Computed values

We ran RPBE on the (0001) facet of Pt2Ga2Sn in P63/mmc, No. 194 and found that its C adsorption energy (RPBE) is 4.40 eV, its RPBE-calculated adsorption energy E_ads for CH3 is 0.94 eV and its E_ads(C) − E_ads(CH3) (RPBE) is 3.46 eV.

When PbBeF6 in P21/c is calculated with r²SCAN, the atomic volume is 15.1 Å3/atom.

We ran VASP (PBEsol) on GaP:Mg ([Mg] = 1×10¹⁴ cm⁻³, ε = +0.6%) and found that its E_bind is 42.7 meV, its root-mean-square radius is 2.61 nm and its freeze-out temperature is 61.1 K.

When Na7O2Cl3 in I4/mmm, No. 139 is calculated with r²SCAN, the calculated energy gap is 2.70 eV.

We ran r²SCAN on silicon disulfide in C2, No. 5 and found that its calculated energy gap is 2.39 eV.

We ran HSE06 on CuTe2Br in P21/c, No. 14 and found that its calculated smallest direct gap is 1.58 eV. As measured, it has an optical gap of 1.2 eV (single crystal, 298 K, spectral reflectance).

When BaCuN in C2/c, No. 15 is calculated with r2SCAN+rVV10, the magnetic moment per atom is 0.00 μB/atom.

We ran HSE06+D3 on MgGa2Se4 in R-3m and found that its calculated smallest direct gap is 1.37 eV, its D_calc is 4.92 g/cm3 and its energy relative to competing phases is 9 meV/atom. Experimentally, MgGa2Se4 (R-3m) has a band gap of 2.2 eV (290 K, optical absorption).